DFT results

* trigonal C3 Ge2 Pb5 [P3m1, No. 156], under an applied pressure of 1.5 GPa: r2SCAN meta-GGA volumetric strain -3.544 %
* monoclinic In1 O7 Sc1 Si2 [C2, No. 5]: SevenNet-0 (machine-learned potential) volume 12.1 Å3/atom
* rhombohedral C2 Hf1 V1 W1 [R3m, No. 160]: SCAN enthalpy of formation -0.46 eV atom⁻¹
* ReO3-type tungstia: DFT (PBEsol) (remark: without LO-TO splitting) highest optical phonon frequency at Γ 584 cm⁻¹
* Ge2CO2, sheet, -3% biaxial strain in its plane: DFT (PBEsol) average nearest-neighbour interatomic distance 1.818 Å, vertical height h between the lowest and highest atoms 4.311 Å, shortest C nearest-neighbour distance 1.910 Å, maximum first-shell bond length around carbon 1.910 Å
* Ti3SiO8 [Cmmm], +1.2% shear strain between [010] and [100]: DFT (PBEsol) (remark: doubtful) me* 1.07 m0
* willemite-II trisilicon tetranitride [I-43d, No. 220], ε_[111] = +1.5%, uniaxial: GLLB-SC theoretical band-gap energy 6.78 eV [experiment: unstrained Si3N4 (amorphous): band gap = 5.0 eV (stoichiometric)]
* Pb2SnNbO6 [P4/mmm]: PET-OMat-S (machine-learned potential) volume 14.2 Å3/atom
* beta-CdH2O2: HSE06 hybrid DFT theoretical band-gap energy 3.15 eV [experiment: CdH2O2 (P-3m1): band gap = 4.45 eV (nanostructure, 40 nm, optical absorption)]
* trigonal Al2 N3 Sc1 [P3m1, No. 156], +4.5% strain along [1-100], no Poisson relaxation: vdW-DF2 me* 0.82 m0
* cubic perovskite caesium cadmium fluoride [Pm-3m, No. 221], -1.6% (001) biaxial strain: HSE06 hybrid DFT theoretical minimum direct band gap 6.870 eV
* rock-salt scandium(III) nitride: r2SCAN meta-GGA theoretical minimum direct band gap 1.303 eV [experiment: smallest direct gap = 2.1 eV (rock-salt)]
* GeSi3 [R3m], +1.2% uniaxial strain along [0001]: Tersoff (force field) strain energy 1.536 meV/atom, stress along the uniaxial loading direction (positive for tension) 1.973 GPa
* copper monobromide (CuBr), isolated sheet: PET-OMat-S (machine-learned potential) lowest q = 0 optical phonon frequency ν_opt (minus sign if imaginary) 47.26 cm⁻¹
* tetragonal lithium zinc antimonide (LiZnSb) [P4/nmm, No. 129], +0.5% (100) biaxial strain: rev-vdW-DF2 (remark: doubtful) near-Fermi-level density of states (DOS, window half-width ≈ 0.2 eV) 0.082 states/eV per atom
* rhombohedral B1 Be2 F2 K1 O3 [R32, No. 155], starting from the C2 structure: PBE0@PBE theoretical band-gap energy 8.83 eV [experiment: optical gap = 9.7 eV (7 K, lowest)]
* orthorhombic lithium selenoindate (LiInSe2) [Pna21, No. 33]: HSE06@PBE theoretical band-gap energy 2.55 eV [experiment: band gap = 2.83 eV (300 K, UV-vis-NIR transmission)]
* SiC7 [P-43m], -1% biaxial strain in the (001) plane: DFT (PBE) theoretical minimum direct band gap 2.769 eV
* corundum-type manganic oxide [R-3c, No. 167]: DFT (PBEsol) (remark: not the ground state) volume 9.4 Å3/atom [experiment: Mn2O3 (Ia-3): volume = 10.45 Å³/atom (diffraction)]
* Ti3WIrCu5 [Amm2]: WC theoretical band-gap energy 0.00 eV
* tetragonal iron trigallide (FeGa3) [P42/mnm, No. 136], +1% (001) biaxial strain: r2SCAN meta-GGA unit-cell edge length a 6.248 Å, lattice parameter c 6.420 Å, volumetric mass density 7.023 g/cc, average nearest-neighbour interatomic distance 2.365 Å, shortest Fe nearest-neighbour distance 2.357 Å, maximum first-shell bond length around iron 2.775 Å [experiment: unstrained FeGa3 (tetragonal, P42/mnm): a = 6.267, c = 6.56 Å (powder XRD)]
* Ni2AgCu3 [Pm]: DFT (PBEsol) enthalpy of formation 0.10 eV atom⁻¹
* monoclinic Co1 Pd1 Si4 Ti2 [Pm, No. 6]: MACE-MPA-0 (machine-learned potential) enthalpy of formation -0.46 eV atom⁻¹
* monoclinic Co2 Fe1 Mn1 [P2/m, No. 10], ε_[100] = +3%, uniaxial: DFT (PBE) avg. Fermi velocity vF 2.738 10⁵ m/s, spin polarization near the Fermi level -8.94 %, maximum site-projected spin moment 2.740 Bohr magnetons, strain energy 7.477 meV/atom, stress along the uniaxial loading direction (positive for tension) 6.544 GPa